We ran r²SCAN+SOC on a Te substitutional on P in Ca₅SbP₂ [Fmmm, no. 69] (1 in 8) and found that its density of states within about 0.4 eV of the Fermi level is 0.274 states/eV per atom. We ran PBEsol+D3(BJ) on the (11-20) surface of In2Al3P5 [R3m] (6.0 Å film) and found that its ionization energy is 5.6 eV. We ran DFT-r2SCAN on a neutral Se vacancy (site 2 of 2) in ordered CdS₀.₅Se₀.₅ [I2₁2₁2₁, no. 24] (32-atom cell, from the pure elements) and found that its formation energy is 3.1 eV. We ran r²SCAN+rVV10 on an isolated sheet of MnAlTe₄ [P2/m, no. 10] (1 layer) and found that its work function is 5.4 eV. Measurements on bulk Si (Fd-3m) find a smallest direct gap of 3.5 eV (298 K, at zone centre). When Si(110) surface [P2₁/m, no. 11] (9.7 Å film, hydrogen-capped) is calculated with DFT-HSE06, the calculated smallest direct gap is 2.086 eV and the surface energy relative to the bulk and H2 molecules is 0.045 J/m². We ran DFT-PBEsol on an As substitutional on Se in MgAg₂SnSe₄ [I4̄2m, no. 121] (12.5% As) (remark: doubtful) and found that its net spin moment of the cell is 0.247 μB and its largest spin moment on one atom is 0.058 μB. When Ni3Ga2Al [P4/mmm] is calculated with DFT-HSE06, the calculated band gap is 0.0 eV. We ran r²SCAN+D3(BJ)-ATM on a neutral Sb vacancy (9-fold site) in ZrSb [Cmcm, no. 63] (36-atom cell, Sb-rich) (remark: doubtful: it includes the strain energy of another functional's geometry) and found that its formation energy is 3.2 eV. We ran BEEF-vdW on a Br substitutional on Se (next to 4 Hg) in ordered Hg₀.₃₇₅Zn₀.₆₂₅S₀.₆₂₅Se₀.₃₇₅ [P3m1, no. 156] (1 in 9) (remark: doubtful: the moment doesn't fit the electron count, so bands are partly filled on this k-mesh) and found that its net spin moment of the cell is 0.552 μB and its largest spin moment on one atom is 0.026 μB. When Ni₂InSnBi₂ [P4₂/mcm, no. 132] is calculated with DFT (LDA), the density of states within about 0.4 eV of the Fermi level is 0.520 states/eV per atom. We ran optB88-vdW on a neutral Ga vacancy (site 1 of 7) in Ga7BAs4Sb4 [P1] (32-atom cell, from the pure elements) (remark: doubtful: it includes the strain energy of another functional's geometry) and found that its formation energy is 0.9 eV. When Ba₄CuPt₇ [Cmm2, no. 35] (close pair) is calculated with DFT-HSE06, the density of states within about 0.4 eV of the Fermi level is 0.364 states/eV per atom. We ran r²SCAN+D4 on Mg2GaHg5Te8 [I-42m] (far pair) (remark: doubtful: it includes the strain energy of another functional's geometry) and found that its interaction energy of the pair (negative for attraction) is 0.554 eV. When a Hg substitutional on Au in KAuSe [Cmcm, no. 63] (1 in 8) is calculated with mBEEF (remark: doubtful: it includes the strain energy of another functional's geometry), the substitution energy is 1.2 eV. When In2SnBr2I2 [C2/m] is calculated with DFT-PBEsol, the bulk modulus is 18 GPa. Measurements on undoped AgInS2 (tetragonal chalcopyrite, I-42d) find a band gap of 1.87 eV. We ran DFT-PBEsol on a Hg substitutional on In in chalcopyrite AgInS₂ [I4̄2d, no. 122] (1 in 10) and found that its calculated widest gap near the Fermi level is 0.213 eV and its calculated gap between filled and empty levels is 0.000 eV. When Br substituting for Cl in LuH2O2Cl [Pnma] (1 in 8) is calculated with PBEsol+D3(BJ), the calculated widest gap near the Fermi level is 4.459 eV and the calculated gap between filled and empty levels is 4.459 eV. We ran r²SCAN+rVV10+SOC on an isolated sheet of Sb₂S₃ [P2₁/c, no. 14] (2 layers) and found that its ionization energy is 5.9 eV. When Mg substituting for W in 2H-WSe2 [P63/mmc] (1 in 8) is calculated with r²SCAN+D3(BJ) (remark: doubtful: the moment doesn't fit the electron count, so bands are partly filled on this k-mesh), the net spin moment of the cell is 1.277 μB and the largest spin moment on one atom is 0.301 μB. When KSmS₂ [R3̄m, no. 166] is calculated with PBEsol+SOC, the density of states within about 0.2 eV of the Fermi level is 1.952 states/eV per atom, the largest spin moment on one atom is 5.099 μB and the largest orbital moment on one atom, in size is 2.006 μB. When a neutral H interstitial in BeHg3S4 [Cm] (32-atom cell, from the pure elements) is calculated with DFT-HSE06 (remark: doubtful: it includes the strain energy of another functional's geometry), the formation energy is 1.1 eV. We ran DFT (LDA) on Sc₄Ni₃PtSe₁₄ [R3̄m, no. 166] (remark: doubtful: it includes the strain energy of another functional's geometry) and found that its formation energy is -0.8 eV/atom. When the (010) surface of CuVO3 [Cm] (6.3 Å film) is calculated with DFT-HSE06 (remark: doubtful: it includes the strain energy of another functional's geometry), the surface energy is 0.9 J/m2. When ScSe(112̄0) surface [P6̄m2, no. 187] (5.4 Å film) is calculated with DFT-r2SCAN, the work function is 3.2 eV. We ran mBEEF on Cs₂PdH₄ [P4₂/mnm, no. 136] and found that its mean electron effective mass is 1.13 m_e. When ordered InAs₀.₆P₀.₂Sb₀.₂ [P1, no. 1] is calculated with GFN1-xTB (tight binding), the shear modulus (Hill average) is 14.00 GPa, the Young's modulus (Hill average) is 38.59 GPa, the highest zone-centre vibration of the computed cell is 326.4 cm⁻¹, the energy of mixing from In5As4Sb and In5P4Sb in the I-4 structure is -10.00 meV/atom, the Poisson's ratio (Hill average) is 0.379 and the Vickers hardness (empirical estimate) is 2.113 GPa. When Br substituting for Cl (site 2 of 2) in RbYIn2Cl6 [R3] (1 in 24) is calculated with DFT-HSE06, the calculated widest gap near the Fermi level is 4.282 eV and the calculated gap between filled and empty levels is 4.282 eV. When a Ge substitutional on Ga (5-fold site) in ScPdGa₄ [P2₁/m, no. 11] (1 in 16) is calculated with DFT-HSE06, the density of states within about 0.4 eV of the Fermi level is 0.243 states/eV per atom. When Sc6Zr3S2O [C2/m] is calculated with DFT-r2SCAN, the density is 4.223 g/cm³, the mean distance to the nearest neighbour is 2.355 Å, the lattice constant a is 8.405 Å, the lattice constant b is 9.679 Å, the lattice constant c is 6.037 Å and the β of the conventional cell is 93.12 °. Experiment gives VCo3 (Pm-3m) a = 3.562 Å (polycrystal, X-ray diffraction). When L12 VCo₃ is calculated with DFT-r2SCAN, the lattice constant a is 3.476 Å. When MnCoPtGa(110) surface [F4̄3m, no. 216] (6.3 Å film) is calculated with DFT-HSE06, the density of states within about 0.2 eV of the Fermi level is 0.344 states/eV per atom, the spin polarisation near the Fermi level is -4.89 % and the largest spin moment on one atom is 4.308 μB. We ran DFT-HSE06 on MgHfZn(100) surface [P4/nmm, no. 129] (6.4 Å film) and found that its calculated band gap is 0.0 eV.